Calculated properties

- pyrite-type RuSe2: r2SCAN+D3(BJ)-ATM mean atomic volume 18 A^3/atom [experiment: volume 17.41 Å³/atom (diffraction)]
- hexagonal diamond Si (P63/mmc), +3% biaxial strain in the (0001) plane: MACE-MPA-0 (machine-learned potential) mean atomic volume 22 A^3/atom [experiment: unstrained Si (Fd-3m): volume 20.02 Å³/atom (298 K, diffraction)]
- GeSi (P3m1), under uniaxial strain of +0.75% in the [0001] direction: GFN1-xTB (tight binding) mean atomic volume 23 A^3/atom
- Cd3Cu3S5Se (Cm): PBEsol mean atomic volume 21 A^3/atom
- YMnSi (P4/nmm): PBEsol mean atomic volume 18 A^3/atom
- LaBi2FeO6 (R3): PET-OMat-S (machine-learned potential) mean atomic volume 15 A^3/atom
- LiNbO3 (R-3c): MACE-MPA-0 (machine-learned potential) mean atomic volume 10 A^3/atom [experiment: volume 10.29 Å³/atom (diffraction)]
- Hf2LaNaO6 (Pmm2): PBEsol mean atomic volume 14 A^3/atom